Computed values

1. orthorhombic Al₅Ag₂Ni (space group Pmm2), (110) surface plane, 7.0 Å film: PBEsol D(E) averaged from about 0.2 eV below to about 0.2 eV above EF 0.302 states/eV per atom
2. wurtzite SnC (space group P63mc), (10-10) surface, 15.4 Å film, hydrogen-capped: PBEsol E_vac − E_CBM 2.92 eV
3. rhombohedral MnCdS₂ (space group R3m): RPBE+U maximum site-projected spin moment 4.542 μ_B
4. NaBaP (space group P-62m): r2SCAN+D3(BJ)-ATM atomic volume 28.0 Å³/atom [experiment: volume 28.37 Å³/atom (diffraction)]
5. orthorhombic BaSnO₃ (barium metastannate) (space group Cmmm), neutral missing oxygen atom (site 1 of 2), under -1.2% of biaxial strain in the (110) plane, 30-atom cell, from the pure elements: PBE E_form 3.70 eV
6. CuAl₂, (100) surface slab, about 9 Å thick: PBE work function Φ 4.08 eV
7. tetragonal CuAl (space group P4/mmm), (110) surface plane, 6.0 Å film: PBEsol D(E) averaged from about 0.2 eV below to about 0.2 eV above EF 0.348 states/eV per atom
8. monoclinic Al₃In₃As₅Sb (space group Cm): PBE lattice parameter along the a axis 14.08 Å, unit cell dimension b 4.274 Å, length of lattice vector c 12.09 Å
9. monoclinic AlCu₆Ag₇ (space group Pm), neutral missing copper atom (site 6 of 6), 28-atom cell: LDA D(E) averaged from about 0.4 eV below to about 0.4 eV above EF 0.290 states/eV per atom
10. cassiterite (tin(IV) oxide), (100) surface plane, 11.9 Å film: HSE06@PBE ionization energy 9.30 eV [experiment: SnO2 (P42/mnm): ionisation energy 7.9 eV (valence band maximum relative to vacuum)]
11. Al2NP (space group P3m1), neutral Al-on-P antisite, 36-atom cell: PBEsol theoretical HOMO-LUMO energy gap ΔEHL 0.000 eV
12. monoclinic ordered Ta₀.₅Nb₀.₅MoAs₄ (space group Cm): LDA (remark: doubtful: it includes the strain energy of another functional's geometry) heat of formation -0.43 eV per atom